{"formula": "tetragonal NiZnPCl", "sg": "I4̄m2, #119", "case": "at 6 GPa", "xc": "r2SCAN meta-GGA", "density of electronic states g(E) within roughly 0.2 eV on either side of the Fermi level [states/eV per atom]": 0.507}
{"formula": "double perovskite MoCoBa₂O₆", "case": "at 5 GPa", "xc": "r2SCAN meta-GGA", "density of electronic states g(E) within roughly 0.2 eV on either side of the Fermi level [states/eV per atom]": 0.445, "spin polarization near the Fermi level [%]": -100, "maximum local spin moment [Bohr magnetons]": 2.717, "experiment": "MoCoBa2O6 (Fm-3m) at ambient pressure: ordered moment = 2 μB (for Co, 4 K, neutron diffraction)"}
{"formula": "Ni2CoPtAl4", "sg": "P4/mmm", "xc": "r2SCAN meta-GGA", "density of electronic states g(E) within roughly 0.2 eV on either side of the Fermi level [states/eV per atom]": 0.441}
{"formula": "cubic FeSr₂SO₆", "sg": "Fm3̄m, #225", "xc": "DFT (PBE)", "density of electronic states g(E) within roughly 0.2 eV on either side of the Fermi level [states/eV per atom]": 0.427, "spin polarization near the Fermi level [%]": -96.79, "maximum local spin moment [Bohr magnetons]": 3.456}
{"formula": "hcp Zn", "sg": "P63/mmc", "case": "at 8 GPa", "xc": "PBE+D3(BJ)", "density of electronic states g(E) within roughly 0.2 eV on either side of the Fermi level [states/eV per atom]": 0.170, "⟨vF⟩ [10⁵ m/s]": 14.80}
{"formula": "TiWO5", "sg": "Amm2", "case": "-3.6% biaxial strain in the (001) plane", "xc": "r2SCAN meta-GGA", "density of electronic states g(E) within roughly 0.2 eV on either side of the Fermi level [states/eV per atom]": 0.078}
{"formula": "rhombohedral Mo₂N", "sg": "R3̄m, #166", "case": "-0.75% uniaxial strain along [0001]", "xc": "DFT (PBE)", "density of electronic states g(E) within roughly 0.2 eV on either side of the Fermi level [states/eV per atom]": 0.570, "⟨vF⟩ [10⁵ m/s]": 4.150}
{"formula": "L12 Ni₃Pt", "xc": "DFT (PBE)", "density of electronic states g(E) within roughly 0.2 eV on either side of the Fermi level [states/eV per atom]": 1.602, "spin polarization near the Fermi level [%]": -71.04, "maximum local spin moment [Bohr magnetons]": 0.772}
{"formula": "YLaTe₆", "case": "two-dimensional crystal, +1.5% biaxial strain in its plane", "xc": "DFT (PBE)", "remark": "doubtful", "density of electronic states g(E) within roughly 0.2 eV on either side of the Fermi level [states/eV per atom]": 0.268}
{"formula": "TiHfCN", "sg": "R3m", "xc": "DFT (PBEsol)", "density of electronic states g(E) within roughly 0.2 eV on either side of the Fermi level [states/eV per atom]": 0.296, "⟨vF⟩ [10⁵ m/s]": 6.715}
{"formula": "CsCl-type RuSi", "xc": "WC", "remark": "doubtful", "density of electronic states g(E) within roughly 0.2 eV on either side of the Fermi level [states/eV per atom]": 0.116}
{"formula": "orthorhombic NiB", "sg": "Pnma, #62", "xc": "AM05", "density of electronic states g(E) within roughly 0.2 eV on either side of the Fermi level [states/eV per atom]": 0.397}
{"formula": "AlCo6InN2", "sg": "P4/mmm", "case": "on the lattice of ScCo6InN2", "xc": "DFT (PBEsol)", "density of electronic states g(E) within roughly 0.2 eV on either side of the Fermi level [states/eV per atom]": 0.732, "spin polarization near the Fermi level [%]": -24.99, "maximum local spin moment [Bohr magnetons]": 0.829}
{"formula": "tetragonal Al₂In₂Na₃K", "sg": "P4̄m2, #115", "xc": "PBE+D3", "density of electronic states g(E) within roughly 0.2 eV on either side of the Fermi level [states/eV per atom]": 0.198}
{"formula": "R8 Ge", "sg": "R3̄, #148", "xc": "DFT (PBEsol)", "density of electronic states g(E) within roughly 0.2 eV on either side of the Fermi level [states/eV per atom]": 0.133, "Hill shear modulus [GPa]": 43.84, "Young's modulus (Voigt–Reuss–Hill average) [GPa]": 107.1, "stiffness matrix element C11 [GPa]": 131.0, "stiffness matrix element C12 [GPa]": 38.65, "stiffness matrix element C13 [GPa]": 34.12, "experiment": "Ge (Fd-3m): shear modulus = 54.6 GPa, Young's modulus = 128 GPa"}
{"formula": "La2RuAlO6", "sg": "I4/m", "case": "-1% biaxial strain in the (001) plane", "xc": "DFT-LDA", "density of electronic states g(E) within roughly 0.2 eV on either side of the Fermi level [states/eV per atom]": 0.460, "spin polarization near the Fermi level [%]": -70.77, "maximum local spin moment [Bohr magnetons]": 0.697}
{"formula": "Ti3PtSi4", "sg": "Pm", "case": "+2% biaxial strain in the (001) plane", "xc": "DFT-LDA", "density of electronic states g(E) within roughly 0.2 eV on either side of the Fermi level [states/eV per atom]": 0.685}
{"formula": "Pb5C4Ge", "sg": "R3m", "xc": "r2SCAN+rVV10", "density of electronic states g(E) within roughly 0.2 eV on either side of the Fermi level [states/eV per atom]": 0.179}
{"formula": "alpha-Ti", "sg": "P6₃/mmc, #194", "case": "+3% uniaxial strain along [11-20]", "xc": "r2SCAN meta-GGA", "density of electronic states g(E) within roughly 0.2 eV on either side of the Fermi level [states/eV per atom]": 0.933, "⟨vF⟩ [10⁵ m/s]": 3.139}
{"formula": "monoclinic BiIn₂Au₃", "sg": "C2/m, #12", "xc": "DFT (PBE)", "density of electronic states g(E) within roughly 0.2 eV on either side of the Fermi level [states/eV per atom]": 0.407}
{"formula": "MnAu", "sg": "Pm-3m", "xc": "r2SCAN meta-GGA", "remark": "not the ground state", "density of electronic states g(E) within roughly 0.2 eV on either side of the Fermi level [states/eV per atom]": 0.413, "⟨vF⟩ [10⁵ m/s]": 9.487, "spin polarization near the Fermi level [%]": -33.42, "maximum local spin moment [Bohr magnetons]": 4.167, "experiment": "MnAu (CsCl type, tetragonally distorted at room temperature, P4/mmm): ordered moment = 4.6 μB (for Mn, extrapolated to 0 K)"}
{"formula": "AlRu", "sg": "Pm-3m", "case": "on the lattice of AlNi", "xc": "DFT (PBEsol)", "density of electronic states g(E) within roughly 0.2 eV on either side of the Fermi level [states/eV per atom]": 0.658, "⟨vF⟩ [10⁵ m/s]": 6.489}
{"formula": "cubic MnS", "sg": "Fm3̄m, #225", "xc": "DFT (PBEsol)", "remark": "not the ground state", "density of electronic states g(E) within roughly 0.2 eV on either side of the Fermi level [states/eV per atom]": 0.607, "⟨vF⟩ [10⁵ m/s]": 5.772, "spin polarization near the Fermi level [%]": -19.69, "maximum local spin moment [Bohr magnetons]": 3.878, "experiment": "ordered moment = 5 μB (α, for Mn, low temperature, neutron diffraction)"}
{"formula": "TiSi", "sg": "Cmmm", "xc": "DFT (PBE)", "density of electronic states g(E) within roughly 0.2 eV on either side of the Fermi level [states/eV per atom]": 0.571}
{"formula": "hexagonal MoN", "sg": "P6₃mc, #186", "case": "started as wurtzite", "xc": "PW91", "density of electronic states g(E) within roughly 0.2 eV on either side of the Fermi level [states/eV per atom]": 0.638, "⟨vF⟩ [10⁵ m/s]": 3.355}
{"formula": "cubic ZrCoF₆", "xc": "DFT (PBE)", "density of electronic states g(E) within roughly 0.2 eV on either side of the Fermi level [states/eV per atom]": 0.903, "spin polarization near the Fermi level [%]": -100, "maximum local spin moment [Bohr magnetons]": 2.588}
{"formula": "VHfS₄", "case": "two-dimensional crystal, +2% biaxial strain in its plane", "xc": "RPBE", "density of electronic states g(E) within roughly 0.2 eV on either side of the Fermi level [states/eV per atom]": 0.540, "spin polarization near the Fermi level [%]": 97.94, "maximum local spin moment [Bohr magnetons]": 1.284, "energy relative to the unstrained structure [meV per atom]": 7.518, "avg. in-plane σ2D (tension > 0) [N/m]": 1.629}
{"formula": "orthorhombic VTaZrSc", "sg": "Pmm2, #25", "case": "+0.75% biaxial strain in the (001) plane", "xc": "PW91", "density of electronic states g(E) within roughly 0.2 eV on either side of the Fermi level [states/eV per atom]": 1.087, "⟨vF⟩ [10⁵ m/s]": 3.129}
{"formula": "hexagonal ReMoTe₄", "sg": "P6̄m2, #187", "case": "at 6 GPa", "xc": "DFT (PBE)", "density of electronic states g(E) within roughly 0.2 eV on either side of the Fermi level [states/eV per atom]": 0.595}
{"formula": "tetragonal CoMnK₂F₆", "sg": "P4/mmm, #123", "xc": "r2SCAN meta-GGA", "remark": "not the ground state", "density of electronic states g(E) within roughly 0.2 eV on either side of the Fermi level [states/eV per atom]": 0.111, "spin polarization near the Fermi level [%]": -27.97, "maximum local spin moment [Bohr magnetons]": 4.106}
{"formula": "monoclinic Si₂GeC", "sg": "Cm, #8", "case": "+1% uniaxial strain along [010]", "xc": "r2SCAN meta-GGA", "density of electronic states g(E) within roughly 0.2 eV on either side of the Fermi level [states/eV per atom]": 0.109}
{"formula": "rock-salt ZrN", "xc": "SCAN", "density of electronic states g(E) within roughly 0.2 eV on either side of the Fermi level [states/eV per atom]": 0.323}